Calculated properties

compound & symmetry & system & functional & remark & result & expt. \\
\hline
Y3MnAl3SiGe & No. 174 & - & LDA & - & enthalpy of mixing ΔH_mix from the P-62m end members Y3MnAl3Si2 and Y3MnAl3Ge2 0.181 meV/atom & - \\
ZrAuGaSn & No. 47 & - & HISS & - & density of states N(E) averaged over approximately E_F ± 0.4 eV 0.351 states/eV per atom & - \\
Nb2IrS6 & No. 12 & two-dimensional (2D) nanosheet, 1-layer slab & rev-vdW-DF2 & doubtful & WF 5.13 eV & - \\
CuSiO3 & Pmma & As substituting for Cu, 1 in 6 & PBEsol+D3(BJ) & not the ground state; doubtful: the moment doesn't fit the electron count, so bands are partly filled on this k-mesh & calculated widest band gap in the vicinity of the Fermi level 1.783 eV; calculated electronic gap between occupied and empty levels 0.000 eV & undoped CuSiO3 (dehydrated dioptase, R-3): band gap = 3.52 eV (powder, 300 K, UV-VIS reflectance) \\
Ti3Ag & P4/nmm & (100) surface, 8.6 Å film & r²SCAN & - & density of states N(E) averaged over approximately E_F ± 0.2 eV 1.005 states/eV per atom & - \\
Pt2CuZn & R-3m & neutral Cu vacancy, 36-atom cell & PBEsol & doubtful: it relaxed to a cell whose proportions differ from the given one's by over 8% & density of states N(E) averaged over approximately E_F ± 0.4 eV 0.480 states/eV per atom & - \\
ordered Ba0.75Sr0.25Ir & No. 6 & - & optB88-vdW & doubtful: it includes the strain energy of another functional's geometry & E_form -0.27 eV per atom & - \\
Cs2AgCuO4 & No. 38 & - & HSE06 & - & calculated direct gap E_g,dir 3.221 eV & - \\
BaCu2Se2(11-20) slab & No. 164 & 10.4 Å thin film & r²SCAN+D4 & doubtful: it includes the strain energy of another functional's geometry & E_surf 0.41 J/m² & - \\
NbSe2IBr & No. 2 & - & r²SCANh & - & calculated widest band gap in the vicinity of the Fermi level 1.770 eV; calculated electronic gap between occupied and empty levels 1.770 eV & - \\
Ti2Pd3 & Cmcm & (100) surface, 14.1 Å film & PBEsol & - & WF 4.86 eV & - \\
CrPt4PdP & No. 123 & neutral interstitial phosphorus, 28 atoms per supercell & r²SCAN & doubtful: this method may have relaxed the cell to another structure than the given one & density of states N(E) averaged over approximately E_F ± 0.4 eV 0.584 states/eV per atom; near-E_F spin polarization 50.66 %; total magnetization of the cell 14.54 Bohr magnetons; highest spin magnetic moment among all atomic sites 3.454 Bohr magnetons & - \\